With DFT (PBEsol), we obtain for a Zn-on-Al substitution (ZnAl) in B3 aluminum antimonide (1 out of 16) a calculated widest gap in the density of states around E_F of 1.099 eV and a calculated electronic gap between occupied and empty levels of 0.000 eV. Experiment gives undoped AlSb (zincblende, F-43m) a band gap of 1.63 eV. Calculations on a neutral Ti vacancy in NiTi2 (space group Fm-3m) (24-atom cell) with DFT (PBEsol) yield a density of electronic states g(E) within roughly 0.4 eV on either side of the Fermi level of 1.540 states/eV per atom, a total spin moment per cell of 0.003 μB and a max. atomic spin moment m_s of 0.001 μB. Calculations on the tetragonal rutile tin dioxide (001) surface (6.5-Å-thick slab) with rigid-ion Morse (force field) yield an E_surf of 2.42 J/m2. Calculations on the (11-20) surface of ZnSiN2 (space group P3m1) (7.6 Å film) with DFT-LDA yield an E_surf of 1.64 J/m2. Calculations on Mn2AlB2 MAB phase (space group Cmmm) with WC yield a density of electronic states g(E) within roughly 0.4 eV on either side of the Fermi level of 0.597 states/eV per atom, a spin polarization P close to the Fermi level of 11.50 % and a max. atomic spin moment m_s of 0.278 μB. Experiment gives it an ordered moment of 0.71 μB (for Mn, 1.6 K, neutron powder diffraction). With HSE06@PBE, we obtain for monoclinic Al6P3As2Sb (space group C2, No. 5) a calculated widest gap in the density of states around E_F of 1.596 eV and a calculated electronic gap between occupied and empty levels of 1.596 eV. With rev-vdW-DF2, we obtain for orthorhombic Ti2CuAl (space group Pmmm, No. 47) an atomic volume of 15.1 Å³/atom. With HSE06 hybrid DFT, we obtain for trigonal Zn3SSeTe (space group P3m1, No. 156) a calculated direct gap E_g,dir of 1.310 eV. Calculations on the (11-20) surface of AuCuSnBi (space group P3m1) (6.5 Å film) with r2SCAN meta-GGA yield a vacuum work function of 4.50 eV. With revTPSS, we obtain for a Sn-on-Ga substitution (SnGa) (site 1 of 2) in trigonal In2GaN3 (space group P3m1, No. 156) (1 out of 6) (remark: doubtful: it includes the strain energy of another functional's geometry) a substitution energy of 1.01 eV. With DFT-LDA, we obtain for Al substituting for In in Zr2InC MAX phase (space group P63/mmc) (12.5% Al) a density of electronic states g(E) within roughly 0.4 eV on either side of the Fermi level of 0.341 states/eV per atom. With SevenNet-0+D3(BJ) (machine-learned potential), we obtain for TiO2(B) (space group C2/m) a ΔH_f of -3.10 eV per atom. In the lab, TiO2 (rutile, P42/mnm) shows a formation enthalpy of -912 kJ/mol (298 K). With DFT (PBE), we obtain for monoclinic Ni3PtGeSi3 (space group Pm, No. 6) a density of electronic states g(E) within roughly 0.4 eV on either side of the Fermi level of 0.322 states/eV per atom and an energy of mixing ΔE_mix (reference states: Ni4GeSi3 and Pt4GeSi3, both in space group Pm) of -1.902 meV atom⁻¹. With DFT (PBEsol), we obtain for a sheet of SnSb2Te4 an EA of 4.29 eV. With DFT (PBEsol), we obtain for SiC (space group Ama2) a ΔH_f of 0.72 eV per atom. Experiment gives SiC (phase not stated) a formation enthalpy of -65.3 kJ/mol, or -0.338 eV/atom (298 K, marked uncertain). With PET-OMat-S (machine-learned potential), we obtain for cubic ordered Al0.75Ga0.25Sb (space group P-43m, No. 215) an atomic volume of 30.2 Å³/atom. With DFT (PBEsol), we obtain for the (110) facet of tetragonal LuNbO4 (lutetium niobate) (space group I4_1/amd, No. 141) (10.1-Å-thick slab) a VBM depth below vacuum of 7.43 eV. Calculations on the monoclinic Ti2SiTe6 (010) surface (space group C2/m, No. 12) (3.6-Å-thick slab) with DFT (PBE) yield a calculated bandgap energy of 0.49 eV. Calculations on Pd substituting for Ni in TiNiSi2 (space group P4/mmm) (25% Pd) with DFT (PBEsol) yield a density of electronic states g(E) within roughly 0.4 eV on either side of the Fermi level of 0.482 states/eV per atom. Calculations on a (110) film of SiO2 (about 12 Å thick, with Se for the outermost O) with HSE06@PBE yield a calculated direct gap E_g,dir of 3.874 eV. With DFT (PBEsol), we obtain for the trigonal ordered Mg0.5Cd0.5S (11-20) surface (space group P3m1, No. 156) (4.1-Å-thick slab) a VBM depth below vacuum of 6.47 eV. With DFT (PBEsol), we obtain for a film, in (001) orientation, of Ni (nickel) (thickness ~9 Å, Pd replacing the outermost Ni atoms) a magnetic moment of 0.47 μB/atom. With PET-OMAD-S (machine-learned potential), we obtain for BiSb3Se2Te4 (space group Cm) a Voigt–Reuss–Hill shear modulus of 16.76 GPa and a VRH Young's modulus of 42.57 GPa. With DFT (PBE), we obtain for Pd substituting for Ni (6-fold site) in AuBe5-type ZrNi5 (space group F-43m) (5% Pd) a unit-cell parameter a of 6.747 angstrom, a mean dopant–neighbour distance over the 6 closest atoms of 2.457 angstrom and a ΔV_atom/V_atom of 1.932 %.